First-principles data

CSi₄ (space group I4₁/amd) was studied in r²SCAN+SOC, where its average volume per atom equals 15.8 A^3/atom. Within DFT (r2SCAN), Ti₂CSn (space group Ama2) is found to have an average volume per atom of 18.8 A^3/atom. ordered ZrIn₀.₅Al₀.₂₅Ga₀.₂₅ (space group Cmmm) was studied in DFT (r2SCAN), where its average volume per atom equals 20.5 A^3/atom. MgAl₁₀O₁₆ (space group R3m) (ε_[1-100] = +0.8%, uniaxial) was studied in hybrid DFT (HSE06), where its average volume per atom equals 9.3 A^3/atom. Within DFT (r2SCAN), PtPdGeSi (space group Pm) (-2% uniaxial strain along [001]) is found to have an average volume per atom of 15.5 A^3/atom. Within rev-vdW-DF2, Hf₂SnSSe₅ (space group P3m1) (-1% (0001) biaxial strain) is found to have an average volume per atom of 24.6 A^3/atom. Within PET-OMat-S (machine-learned potential), Pt2Si3 (space group P63/mmc) (+0.5% uniaxial strain along [11-20]) is found to have an average volume per atom of 16.3 A^3/atom. Fe₄CoNi₁₅ (space group P4/mmm) was studied in DFT (r2SCAN), where its average volume per atom equals 10.8 A^3/atom. stannite-type Cu₂CdSnTe₄ was studied in DFT-PBEsol, where its average volume per atom equals 29.5 A^3/atom. NbCu₃Al (space group Cmcm) (ε_[001] = -0.75%, uniaxial) was studied in DFT-PBEsol, where its average volume per atom equals 13.3 A^3/atom. MgCu₄In (space group F-43m) was studied in DFT (r2SCAN), where its average volume per atom equals 14.2 A^3/atom. Co4AsP3Te4 (space group Cm) was studied in DFT-PBEsol, where its average volume per atom equals 16.9 A^3/atom. CrZn12 (space group Im-3) was studied in hybrid DFT (HSE06) (remark: not the ground state; doubtful), where its average volume per atom equals 15.9 A^3/atom. GdNbO4 (space group I41/a) was studied in DFT-PBEsol, where its average volume per atom equals 12.5 A^3/atom. TaMoCr₂C₂ (space group Pm) was studied in DFT (r2SCAN), where its average volume per atom equals 11.4 A^3/atom. Within PET-OMat-S (machine-learned potential), C15 NbCo₂ (ε_[001] = +3%, uniaxial) is found to have an average volume per atom of 12.8 A^3/atom. In the lab, unstrained NbCo2 (Fd-3m) shows a volume of 12.95 Å³/atom (diffraction). Within SevenNet-l3i5 (machine-learned potential), SnBeS₂ (space group R-3m) (pressurized to 1.5 GPa) is found to have an average volume per atom of 17.3 A^3/atom. Within DFT-PBEsol, Cs₃RbOI₂ (space group Immm) is found to have an average volume per atom of 43.8 A^3/atom. Cs₂CoSeSF (space group Cm) was studied in DFT-PBEsol (remark: doubtful: it relaxed to a cell whose proportions differ from the given one's by over 8%), where its average volume per atom equals 22.3 A^3/atom. Within DFT-PBEsol, CoRuAl (space group P3m1) is found to have an average volume per atom of 12.9 A^3/atom. Within DFT-PBEsol, ordered Ta₀.₁Nb₀.₉ (space group P4/mmm) (+2% (001) biaxial strain) is found to have an average volume per atom of 17.7 A^3/atom. Pb2HfNbSe6 (space group P4/mmm) was studied in DFT (r2SCAN), where its average volume per atom equals 26.8 A^3/atom. thortveitite-type Mn₂As₂O₇ (ferromagnetic) was studied in DFT-PBEsol, where its average volume per atom equals 12.7 A^3/atom. Experiment gives Mn2As2O7 (C2/m) a volume of 12.57 Å³/atom (295 K, diffraction). La₂ScAlSe₆ (space group Fm-3m) was studied in DFT (r2SCAN), where its average volume per atom equals 25.0 A^3/atom.